Calculated properties

At the MACE-MPA-0 (machine-learned potential) level, CoNiAl2 (space group #123) (pressurized to 12 GPa) shows a V/N of 11 Å³ per atom.
According to LAK, TiAl3N4 (space group P-43m) has a theoretical electronic band gap of 0.0 eV.
At the PBEsol level, RbAgBr2 (space group #164) shows a conduction-band effective mass of 0.28 mₑ.
According to r2SCAN, SnSi2 (space group #119) ((110) plane strained biaxially by +1.6%) has a lowest zone-centre optic mode frequency (negative when imaginary) of 70.59 cm^-1.
At the SevenNet-0 (machine-learned potential) level, thortveitite-type Mn2P2O7 (+1% biaxial strain in (100), no Poisson relaxation) shows an elastic strain energy of 1.776 meV atom⁻¹ and a mean in-plane stress (negative in compression) of 2.337 GPa.
At the PET-OMat-S (machine-learned potential) level, YPb3 (space group Pm-3m) shows a lowest zone-centre optic mode frequency (negative when imaginary) of 61.73 cm^-1.
At the PBEsol level, Cu6TaNbTe8 (space group P-42m) shows a theoretical minimum vertical band gap of 1.258 eV.
At the rev-vdW-DF2 level, K2CdF2Br2 (space group P4/mmm) shows a V/N of 27 Å³ per atom.
According to revPBE, Si (space group Ia-3) has a V/N of 19 Å³ per atom. In experiments on it, the volume is 18.26 Å³/atom (diffraction).
According to LDA, a sheet of PbO (biaxially strained in plane by +2%) has an E_vac − E_CBM of 2.5 eV.
At the PBEsol level, CsAu3Se2 (space group #164) shows an E_f of -0.4 eV atom⁻¹.
According to r2SCAN, Zr6TiGeO16 (space group #5) (-3.6% biaxial strain in (001), no Poisson relaxation) (remark: doubtful) has an elastic strain energy of 47.77 meV atom⁻¹.